HfGeO4 (I41/a), +2.4% uniaxial strain along [100] / DFT-PBEsol / volume: 10.4 Å³ per atom [observed: unstrained HfGeO4 (I41/a): volume 10.34 Å³/atom (diffraction)]
alpha-silver aluminate, +0.75% biaxial strain in the (10-10) plane / PET-MAD-S 1.6 (machine-learned potential) / volume: 11.1 Å³ per atom [observed: unstrained AgAlO2 (P63/mmc): volume 11.09 Å³/atom (diffraction)]
La2NiCu (Amm2, No. 38) / MACE-MPA-0 (machine-learned potential) / volume: 24.1 Å³ per atom
ScAg3As2O8 (C2/m, No. 12), at 4 GPa / DFT-PBEsol / volume: 12.7 Å³ per atom
Ta2VFe3 (R-3m, No. 166) / PET-OMat-S (machine-learned potential) / volume: 13.3 Å³ per atom
Cd4SnS5 (I4/mmm), at 2 GPa / MS0 / volume: 20.7 Å³ per atom
B2 NiMn, +3% uniaxial strain along [111] / DFT-r2SCAN / volume: 12.7 Å³ per atom [observed: unstrained NiMn (Pm-3m): volume 13.23 Å³/atom (diffraction)]
InGa3P3As (R3m) / DFT-HSE06 / volume: 22.3 Å³ per atom
ordered IrPTe0.25S0.75 (R3, No. 146) / DFT-r2SCAN / volume: 16.1 Å³ per atom
V5Cu (Cmmm) / vdW-DF-cx / volume: 12.9 Å³ per atom
Ta5TiCN5 (P3m1, No. 156) / r2SCAN+SOC / volume: 10.7 Å³ per atom
Zr2Nb2CB3 (Cmmm, No. 65) / DFT-r2SCAN / volume: 13.0 Å³ per atom